Task: estimate the vdW-DF2 result for tetragonal YNbO4 in I41/a.
Answer: theoretical smallest direct gap 4.088 eV
Experiment gives YNbO4 (C2/c) a band gap of 4.1 eV.

Task: estimate the SG4 result for a (112̄0) thin film of KCs₂I₃ (t_film ≈ 10 Å, surface ∥ parent {110}_cubic, outermost Cs → Na).
Answer: theoretical smallest direct gap 3.086 eV

Task: estimate the PBEsol result for AlSiP₃ (001) in Pnma (slab thickness = 9.1 Å).
Answer: theoretical smallest direct gap 0.495 eV

Q: What does r2SCAN give for a (10-10) film of Rb2AgRhCl6 (about 12 Å thick (on the ordered crystal's own axes))?
A: The theoretical smallest direct gap is 1.793 eV.

Task: estimate the HISS result for barium zirconium oxide (112̄0) in R3̄c (slab thickness = 5.9 Å).
Answer: theoretical smallest direct gap 5.515 eV
When bulk BaZrO3 (cubic perovskite, Pm-3m) is measured, the smallest direct gap is 5.3 eV (Gamma-Gamma).

Task: estimate the HISS result for Al₃InP₄ (010) in Cm (slab thickness = 3.9 Å).
Answer: theoretical smallest direct gap 3.403 eV

Q: What does PBEsol give for the (010) surface of Ga2S3 in Cm (7.3 Å film) (remark: doubtful: the cells may differ in a second way, such as a distortion that only some of them made, so their differences needn't come from the stated change)?
A: The theoretical smallest direct gap is 2.423 eV.
In experiments on bulk Ga2S3 (Cc), the band gap is 3.4 eV.

Task: estimate the HSE06 result for MgZn3Te4 in P3m1.
Answer: theoretical smallest direct gap 2.211 eV
In experiments on MgZn3Te4 (alloy, F-43m), the band gap is 2.4 eV (UV-vis-NIR transmittance).

Q: What does r2SCAN+D3(BJ) give for a 2D form of orange mercury diiodide in I4₁/amd (1 ML)?
A: The theoretical smallest direct gap is 2.371 eV.
Experimentally, bulk HgI2 (P42/nmc) has a band gap of 2.13 eV (300 K).

Task: estimate the HISS+SOC result for CaKClBr₂ in Cmcm.
Answer: theoretical smallest direct gap 6.317 eV and hole mass (harmonic mean over directions) 1.318 m_e

Task: estimate the HSE06 result for BiSc₃S₆ (010) in P2₁/m (slab thickness = 7.5 Å).
Answer: theoretical smallest direct gap 2.554 eV

Q: What does HSE06 give for a (110) thin film of CoLiNa₂H₆ (roughly 7 angstroms thick)?
A: The theoretical smallest direct gap is 3.967 eV.

Q: What does HISS+SOC give for IrBiS in Pca21?
A: The theoretical smallest direct gap is 1.870 eV and the hole mass (harmonic mean over directions) is 0.431 m_e.

Q: What does r2SCAN give for beta-Sr₂GeN₂ (110) (slab thickness = 7.3 Å)?
A: The theoretical smallest direct gap is 0.862 eV.

Q: What does r2SCAN+rVV10 give for MgNaCsO₂ (001) in C2/c (slab thickness = 9.7 Å)?
A: The theoretical smallest direct gap is 1.961 eV.

Q: What does HSE06 give for La₂OS₂ (010) in Cmc2₁ (slab thickness = 15.3 Å)?
A: The theoretical smallest direct gap is 3.087 eV.